Computed values

* YSc2GaN4 (yttrium scandium gallium nitride) (space group No. 139): PET-OMAD-S (machine-learned potential) cell volume per atom 11.7 Å³ per atom
* MoCoSi (space group F-43m): SevenNet-0 (machine-learned potential) cell volume per atom 14.1 Å³ per atom
* intermetallic Ni6Cd2HgPb3 (space group No. 187): PET-OMat-S (machine-learned potential) cell volume per atom 18.2 Å³ per atom
* Sn3N4 (tin nitride) (space group No. 220): GGA-PBEsol cell volume per atom 14.6 Å³ per atom
* BaSn5 (space group P6/mmm): PET-OMAD-S (machine-learned potential) cell volume per atom 29.1 Å³ per atom
* ordered In0.4Al0.6As (space group No. 5): LDA cell volume per atom 24.5 Å³ per atom
* TaNb2Ge6 (tantalum niobium germanide) (space group No. 21): MACE-MPA-0 (machine-learned potential) cell volume per atom 16.3 Å³ per atom
* CaI2 (space group P-3m1): PET-MAD-S 1.6+D3(BJ) (machine-learned potential) cell volume per atom 40.1 Å³ per atom
* Ga2AsSb (space group Pmc21): PET-OMat-S (machine-learned potential) cell volume per atom 26.8 Å³ per atom
* Ge2Sb2S5 (space group No. 8): PET-OMat-S (machine-learned potential) cell volume per atom 24.4 Å³ per atom
* Cd3Hg3Se2STe3 (space group No. 8): PET-OMat-S (machine-learned potential) cell volume per atom 32.9 Å³ per atom
* 1T-HfSe2 (space group P-3m1): SevenNet-l3i5+D3(BJ) (machine-learned potential) cell volume per atom 24.5 Å³ per atom
* CrF2 (chromium fluoride) (space group No. 14): GGA-PBEsol cell volume per atom 12.9 Å³ per atom [measured: volume 12.96 Å³/atom (diffraction)]
* Cd2SeTe (space group R3m): bond-order (force field) cell volume per atom 30.7 Å³ per atom
* GeO (space group No. 129): r2SCAN+rVV10 cell volume per atom 13.6 Å³ per atom
* intermetallic Pd5Ni (space group No. 164): MEAM (force field) cell volume per atom 14.2 Å³ per atom
* LuAlO3 (space group I4/mcm): SevenNet-l3i5 (machine-learned potential) cell volume per atom 10.0 Å³ per atom
* CaBe2CS (space group No. 156): GGA-PBE cell volume per atom 13.0 Å³ per atom
* ZrCuSiAs (space group P4/nmm): GGA-PBE cell volume per atom 16.4 Å³ per atom
* alpha-Sn (space group No. 227): SevenNet-l3i5 (machine-learned potential) cell volume per atom 36.8 Å³ per atom [measured: volume 34.19 Å³/atom (diffraction)]
* intermetallic RuCo2 (space group No. 12): SevenNet-l3i5 (machine-learned potential) cell volume per atom 12.1 Å³ per atom
* rock-salt ZnO: GGA-PBE cell volume per atom 10.2 Å³ per atom [measured: ZnO (P63mc): volume 11.90 Å³/atom (293 K, diffraction)]
* CsCl-type CsBr: PET-OMAD-S (machine-learned potential) cell volume per atom 38.1 Å³ per atom
* fcc Y (space group Fm-3m): r²SCAN cell volume per atom 33.1 Å³ per atom [measured: Y (P63/mmc): volume 33.01 Å³/atom (diffraction)]
* zinc-blende GaN (space group F-43m): CHGNet 0.3.0 (machine-learned potential) cell volume per atom 11.7 Å³ per atom [measured: GaN (P63mc): volume 11.52 Å³/atom (diffraction)]
* rhombohedral GeTe: PET-OMAD-S (machine-learned potential) cell volume per atom 26.1 Å³ per atom [measured: GeTe (Fm-3m): volume 27.16 Å³/atom (diffraction)]
* Ni8TiGeSi6 (space group R3): AM05 cell volume per atom 11.6 Å³ per atom
* ordered GaP0.75As0.125Sb0.125 (space group No. 8): GFN1-xTB (tight binding) cell volume per atom 23.4 Å³ per atom
* ordered Hf0.5Zr0.5Se2 (space group No. 12): LDA cell volume per atom 23.6 Å³ per atom
* AlSb (aluminum antimonide) (space group No. 63): PET-OMat-S (machine-learned potential) cell volume per atom 24.7 Å³ per atom [measured: AlSb (F-43m): volume 28.86 Å³/atom (diffraction)]
* PbCdSeTe (space group No. 8): RPBE cell volume per atom 30.7 Å³ per atom
* ScInAlBP4 (space group No. 8): GGA-PBEsol cell volume per atom 18.1 Å³ per atom